## rubidium platinum sulfide Rb₂PtS₂ (Immm), -1.5% biaxial strain in the (001) plane
PET-OMAD-S (machine-learned potential) results
energy relative to the unstrained structure: 3.735 meV per atom
average in-plane stress (tensile positive): -1.570 GPa

## Al₂Ga₂N₃Sb (P3m1)
PET-OMat-S (machine-learned potential) results
remark: without LO-TO splitting
ω_max(Γ): 699 1/cm

## Cl₂Li₅PS₄ (Amm2), +0.5% biaxial strain in the (001) plane
DFT (r2SCAN) results
hole effective mass (harmonic mean over directions): 1.537 m_0
energy relative to the unstrained structure: 0.129 meV per atom
average in-plane stress (tensile positive): 0.364 GPa

## zirconium tin oxide ZrSn₃O₈ (P2)
DFT (PBE) results
electron effective mass: 0.28 m_0

## titanium cobalt lead silicide TiCo₆Pb₃Si₃ (P3m1)
RPBE results
average DOS within approximately ±0.4 eV of the Fermi level: 1.017 states/eV per atom

## BiGeSbTe₄, isolated sheet
hybrid DFT (HSE06) results
calculated electronic band gap: 0.7 eV

## HfW3S4O4 (Cmmm), -0.75% biaxial strain in the (001) plane
DFT (PBE) results
average volume per atom: 15 Å3/atom

## barium strontium zirconium oxide BaSrZr₂O₆ (P4/mmm), +5.4% shear strain between [100] and [001]
DFT (r2SCAN) results
hole effective mass (harmonic mean over directions): 1.361 m_0
energy relative to the unstrained structure: 11.18 meV per atom
shear stress σ_s: 4.549 GPa

## gallium aluminum arsenide GaAl₂As₃ (P3m1)
PBEsol+D3(BJ) results
average volume per atom: 22 Å3/atom

## IrPt (R-3m)
WC results
average DOS within approximately ±0.2 eV of the Fermi level: 1.340 states/eV per atom
mean Fermi velocity ⟨v_F⟩: 4.805 10⁵ m/s

## magnesium rhodium germanide MgRhGe₃ (I4mm), on the lattice of LaRhGe3
DFT (PBE) results
average DOS within approximately ±0.2 eV of the Fermi level: 0.353 states/eV per atom

## GeHf₂O₈Si (Cmm2), +5.4% shear strain between [001] and [100]
DFT (r2SCAN) results
avg. NN distance r_NN: 1.866 angstrom
min. O–1NN distance: 1.763 angstrom
first-shell O bond distance (max.): 2.108 angstrom

## Te2GeO6 (P21/c), +1% uniaxial strain along [001]
DFT (PBEsol) results
a-axis lattice constant: 5.247 angstrom
cell length b: 6.811 angstrom
c-axis length: 9.003 angstrom
volumetric mass density: 5.306 g/cm³
avg. NN distance r_NN: 1.898 angstrom
min. Ge–1NN distance: 1.892 angstrom

## aluminum gallium oxide AlGaO₃ (R3c), -1% biaxial strain in the (11-20) plane
PBE+D3 results
calculated electronic band gap: 3.7 eV
expt.: AlGaO3 (alloy, R-3c): band gap 6.45 eV (film, XPS energy-loss onset)

## tantalum niobium selenide TaNb₃Se₈ (P2/m), on the lattice of TaNb3S8
PBE+D3(BJ) results
calculated electronic band gap: 0.0 eV

## β-Si3N4 (P63/m), started as P63/m
HSE06@PBE results
calculated electronic band gap: 5.7 eV
expt.: Si3N4 (amorphous): band gap 5.0 eV (298 K)

## titanium molybdenum silicide Ti₃MoSi₈ (C222)
DFT (PBEsol) results
average volume per atom: 14 Å3/atom

## GeIr₃Si₂Ti₃ (P-62m)
MACE-MPA-0 (machine-learned potential) results
average volume per atom: 15 Å3/atom

## Zn2V2CrO8 (Cmce)
DFT (r2SCAN) results
calculated band gap on the k-point mesh, which may exceed the true gap (0 if below 0.1 eV): 0.00 eV

## potassium cobalt hafnium fluoride KCoHfF₇ (Cmcm)
PBE+U results
average volume per atom: 14 Å3/atom

## strontium iron niobium oxide Sr₂FeNbO₆ (P4/mmm), on the lattice of Sr2AlNbO6
DFT-LDA results
net magnetic moment μ: 0.3 μB per atom

## O₂Ti-II, +1% uniaxial strain along [001]
PET-MAD-S 1.6 (machine-learned potential) results
average volume per atom: 10 Å3/atom
expt.: unstrained O2Ti (P42/mnm): volume 10.39 Å³/atom (diffraction)

## Re₂SSe₃ (P3m1)
PBE+D3(BJ) results
formation energy: -0.2 eV per atom

## iron silicide FeSi (Fm-3m)
DFT (PBE) results
remark: not the ground state
net magnetic moment μ: 0.7 μB per atom
expt.: FeSi (phase not stated): saturation moment per atom 0.1 μB (5 K, disordered alloy, per Fe atom, magnetisation measurements)

## Bi₂O₂Te (R3m)
rev-vdW-DF2 results
volumetric mass density: 8.908 g/cm³
avg. NN distance r_NN: 2.575 angstrom
a-axis lattice constant: 3.854 angstrom
c-axis length: 25.11 angstrom
mean distance between the bismuth site and the 3 closest atoms: 2.475 angstrom

## intermetallic Ac₂ZnSn (Fm-3m)
LAK results
average DOS within approximately ±0.2 eV of the Fermi level: 0.712 states/eV per atom
mean Fermi velocity ⟨v_F⟩: 4.394 10⁵ m/s

## potassium magnesium scandium nitride KMgScN₂ (P-4m2), +2.4% uniaxial strain along [001]
DFT (r2SCAN) results
energy relative to the unstrained structure: 2.034 meV per atom
uniaxial stress σ (positive in tension): 1.575 GPa

## vacancy-ordered double perovskite Cl₆Rb₂Sn (Fm-3m), +3% uniaxial strain along [110]
DFT (r2SCAN) results
calculated smallest direct gap: 3.034 eV
expt.: unstrained Cl6Rb2Sn (Fm-3m): optical gap 4.42 eV (powder, diffuse reflectance)

## palladium nickel silicide Pd₃Ni₅Si₈ (Pm)
MACE-MPA-0 (machine-learned potential) results
remark: without LO-TO splitting
ω_max(Γ): 375 1/cm

## BaSrHf2O6 (I4/mmm)
DFT (PBE) results
average volume per atom: 15 Å3/atom

## F₂HSc (P4/mmm)
DFT (r2SCAN) results
remark: doubtful
electron effective mass: 1.96 m_0

## intermetallic Ag₂CuAl₂ (R3m)
DFT (PBEsol) results
c-axis resistivity–mean free path product: 10.45 10⁻¹⁶ Ω m²